crystal; space group; experiment; method; remark; ω_max(Γ) [cm-1]
Ba4Pt3O9; P1; -; r2SCAN0; without LO-TO splitting; 679
SbP3O9; Cc; -; r2SCAN; without LO-TO splitting; 1313
lithium orthoarsenate; No. 31; highest zone-centre phonon 870 cm⁻¹ (powder, infrared absorption); r2SCANh; without LO-TO splitting; 845
Ti5Fe7O18; No. 1; -; r2SCAN+U+rVV10; without LO-TO splitting; 710
HgMg2Se3; No. 9; -; HSEsol; without LO-TO splitting; 301
triclinic CuWO4; P-1; highest zone-centre phonon 905.9 cm⁻¹ (single crystal, Raman scattering); r2SCAN+U; without LO-TO splitting; 906
ScBiO4; No. 13; -; r2SCAN; without LO-TO splitting; 674
Fe3Na5Sb2O10; No. 1; -; r2SCAN+U; without LO-TO splitting; 637